Within DFT (PBEsol), rhombohedral Ti4CrFe2Ni (space group R3m, No. 160) (remark: doubtful: it includes the strain energy of another functional's geometry) is found to have a formation energy from the elements of -0.31 eV/atom. Within DFT (PBEsol), trigonal Al6P5As (space group P3m1, No. 156) (on the lattice of Ga6P5As) is found to have a lowest q = 0 optical phonon frequency ν_opt (minus sign if imaginary) of 54.33 cm^-1 and an orientationally averaged electronic relative permittivity ε_r,∞ of 8.466. Within DFT (PBEsol), trigonal MgZn5Se3Te3 (space group P3m1, No. 156) (+3.38% shear strain between [11-20] and [0001]) is found to have a lowest q = 0 optical phonon frequency ν_opt (minus sign if imaginary) of 22.93 cm^-1. monoclinic Tl2AuCuO2 (space group C2/m, No. 12) was studied in r2SCAN meta-GGA (remark: without LO-TO splitting), where its highest-frequency Γ mode without LO–TO splitting equals 622 cm^-1. Within HSE06@PBE, chalcopyrite MgSiP2 (-1.6% uniaxial strain along [001]) is found to have a calculated E_g (direct) of 1.839 eV. Measurements on unstrained MgSiP2 (I-42d) find a band gap of 2.2 eV. Within DFT (PBE), NaLaZr2O6 (space group P4/mmm) (remark: doubtful) is found to have a CBM effective mass of 0.63 m_e. Within PET-OMat-S (machine-learned potential), MnFeCoSn (space group F-43m) (-1.5% uniaxial strain along [110]) is found to have an energy difference ΔE with respect to the unstrained lattice of 1.786 meV atom⁻¹ and an applied uniaxial stress (σ > 0 for tension) of -2.861 GPa. Within HSE06@PBE, antiperovskite Ca3SbN (+2% uniaxial strain along [110], other dimensions held) is found to have a calculated E_g (direct) of 1.316 eV. Within DFT (PBE), Cs2AgAlI6 (space group P4/mmm) is found to have a formation energy from the elements of -0.99 eV/atom. cubic NbNiSi (space group F-43m, No. 216) was studied in DFT-LDA, where its lattice parameter a equals 5.568 Å, its ρ_calc equals 6.914 g/cm^3, its average nearest-neighbour interatomic distance equals 2.411 Å, its shortest bond length from Si to its first coordination sphere equals 2.411 Å and its longest Si bond length in the first coordination shell equals 2.411 Å. orthorhombic MnPtPdNi (space group Pmmm, No. 47) was studied in optB86b-vdW, where its calculated electronic band gap equals 0.00 eV. Within DFT (PBEsol), monoclinic TiV3O8 (space group C2/m, No. 12) is found to have a calculated electronic band gap of 0.00 eV. Within rev-vdW-DF2, trigonal ordered ZrS0.5Se1.5 (space group P-3m1, No. 164) (P-3m1 order with 25% unlike pairs) is found to have an energy relative to the P3m1 ordering of -0.001 meV atom⁻¹. hexagonal BaTiO3 (space group P63/mmc, No. 194) (-2% uniaxial strain along [1-100]) was studied in rigid-ion Morse (force field), where its volume per atom equals 13.2 A^3/atom. In experiments on unstrained BaTiO3 (P63/mmc), the volume is 13.21 Å³/atom (296 K, diffraction). trigonal NbSi5C6 (space group P3m1, No. 156) was studied in GFN1-xTB (tight binding) (remark: doubtful: the cell is unstable against strain in DFT), where its bulk elastic modulus equals 182 GPa. Within HSE06@PBE, monoclinic Zn2SnGeN4 (space group Pc, No. 7) (+0.75% uniaxial strain along [001]) is found to have a calculated electronic band gap of 1.89 eV. Within PBE+D3(BJ), monoclinic ordered Sn0.75Ge0.25S2 (space group P2/m, No. 10) is found to have a CBM effective mass of 0.51 m_e. Within DFT (PBE), TaFePt (space group P-62m) is found to have a volume per atom of 15.2 A^3/atom. trigonal In3GaSe2S2 (space group P3m1, No. 156) (-3% biaxial strain in the (0001) plane) was studied in PBE+D3(BJ), where its volume per atom equals 25.5 A^3/atom. FeSi (space group P213) (on the lattice of RuSi) was studied in DFT (PBEsol), where its magnetic moment equals 0.52 Bohr magnetons per atom. As measured, unstrained FeSi (phase not stated) has a saturation moment per atom of 0.1 μB (5 K, disordered alloy, per Fe atom, magnetisation measurements). FePb2TaO6 (space group Fm-3m) was studied in DFT (PBE), where its formation energy from the elements equals -1.71 eV/atom. monoclinic W4Hf3Si5 (space group Cm, No. 8) was studied in r²SCAN+rVV10, where its DOS near E_F (about ±0.4 eV) equals 0.454 states/eV per atom. trigonal ordered GaSe0.25S0.75 (space group P3m1, No. 156) (+1.5% biaxial strain in the (0001) plane) was studied in DFT-LDA, where its harmonic average of the effective mass of holes over crystal directions equals 0.257 m_e. trigonal TaMoS3Te (space group P3m1, No. 156) was studied in PBE+D3(BJ), where its lattice parameter a equals 3.225 Å, its cell parameter along the c axis equals 12.70 Å, its ρ_calc equals 7.269 g/cm^3 and its average nearest-neighbour interatomic distance equals 2.499 Å. Within LDA (VWN), cubic perovskite SrTaO3 (space group Pm-3m) is found to have a calculated electronic band gap of 0.00 eV. Within r²SCAN+rVV10, WMo3S8 (space group Imm2) (remark: doubtful: it includes the strain energy of another functional's geometry) is found to have a formation energy from the elements of -1.03 eV/atom. Within PET-OMAD-S (machine-learned potential), tetragonal KCuTiN2 (space group P-4m2, No. 115) (+1% biaxial strain in the (001) plane) (remark: without LO-TO splitting) is found to have a highest-frequency Γ mode without LO–TO splitting of 533 cm^-1. Within SevenNet-l3i5 (machine-learned potential), cubic Ge7C (space group P-43m, No. 215) (-1.5% biaxial strain in the (001) plane) is found to have a volume per atom of 20.8 A^3/atom. Within DFT-LDA, Si3GeSn2 (space group Imm2) (remark: doubtful: it includes the strain energy of another functional's geometry) is found to have a formation energy from the elements of 0.11 eV/atom. orthorhombic C (space group Fmmm, No. 69) (+1% uniaxial strain along [100]) was studied in DFT-LDA, where its energy difference ΔE with respect to the unstrained lattice equals 2.156 meV atom⁻¹ and its applied uniaxial stress (σ > 0 for tension) equals 10.70 GPa. tetragonal GeSnSTe (space group P4/mmm, No. 123) was studied in PET-OMat-S (machine-learned potential), where its formation energy from the elements equals -0.10 eV/atom. Within PBE+D3, B2 CaCd is found to have a DOS near E_F (about ±0.2 eV) of 0.648 states/eV per atom.